InCs₂Sb [Amm2] was studied in revTPSS, where its atomic volume equals 49.3 Å³ per atom.
Within vdW-DF3-opt1, Al₂RuTi [F4̄3m] is found to have an atomic volume of 14.2 Å³ per atom.
MoW₃C₄ [Cmm2] was studied in hybrid DFT (HSE06), where its atomic volume equals 10.2 Å³ per atom.
Mn4CoPd [P4/mmm] was studied in MACE-MPA-0 (machine-learned potential), where its atomic volume equals 13.0 Å³ per atom.
BiInCdMg [Pmmm] was studied in hybrid DFT (HSE06), where its atomic volume equals 25.7 Å³ per atom.
Within DFT (r2SCAN), WVTiSi₆ [Fmm2] is found to have an atomic volume of 13.3 Å³ per atom.
PbS₂ [Pnnm] was studied in DFT-LDA, where its atomic volume equals 26.2 Å³ per atom.
As measured, In2HgSe4 (I-4) has a volume of 28.00 Å³/atom (diffraction). Within DFT (r2SCAN), In₂HgSe₄ [P4̄2m] is found to have an atomic volume of 29.4 Å³ per atom.
Pd₃PtW₂ [Pmm2] was studied in HSE12s, where its atomic volume equals 14.7 Å³ per atom.
CaCuO2 [P4/mmm] (+1.6% biaxial strain in the (110) plane) was studied in optB86b-vdW, where its atomic volume equals 12.0 Å³ per atom.
Within hybrid DFT (HSE06), GaIr₂Mg [P4/mmm] (under biaxial strain of -1.5% in the (100) plane) is found to have an atomic volume of 13.7 Å³ per atom.
In experiments on Pt2Si (I4/mmm), the volume is 15.49 Å³/atom (diffraction). Within MS-B86bl, alpha-Pt₂Si is found to have an atomic volume of 15.3 Å³ per atom.
CuSrGe₃ [I4mm] was studied in HISS, where its atomic volume equals 19.9 Å³ per atom.
As measured, NiSi (Pnma) has a volume of 12.10 Å³/atom (diffraction). Within DFT (PBEsol), NiSi [P6₃/mmc] is found to have an atomic volume of 12.4 Å³ per atom.
Within PET-MAD-S 1.6 (machine-learned potential), TaNb3C2P2 [P3m1] is found to have an atomic volume of 13.7 Å³ per atom.
In₂Ca₂O₅ [I4̄2m] was studied in r2SCAN+D4, where its atomic volume equals 14.6 Å³ per atom.
Within hybrid DFT (HSE06), FeCrF₆ [R3̄] (remark: not the ground state) is found to have an atomic volume of 13.2 Å³ per atom.
Within DFT (r2SCAN), CuAgZr₂ [P4/mmm] is found to have an atomic volume of 18.3 Å³ per atom.
Within r2SCAN+rVV10, Mn2AlGe [I4mm] is found to have an atomic volume of 13.2 Å³ per atom.
CrY₂N [C2/m] was studied in hybrid DFT (HSE06), where its atomic volume equals 20.8 Å³ per atom.
Within rMS-RPBEl, In₃Ti₄ [P6/mmm] is found to have an atomic volume of 19.2 Å³ per atom.
Experimentally, KAgO (I-4m2) has a volume of 22.34 Å³/atom (diffraction). Within r2SCAN+D3(BJ)-ATM, KAgO [P4/nmm] is found to have an atomic volume of 16.8 Å³ per atom.
In₃AlTe₄ [Pm3̄m] was studied in DFT (r2SCAN), where its atomic volume equals 28.9 Å³ per atom.
As measured, IrY (Pm-3m) has a volume of 19.65 Å³/atom (diffraction). IrY [P6₃/mmc] was studied in PET-OMat-S (machine-learned potential), where its atomic volume equals 23.1 Å³ per atom.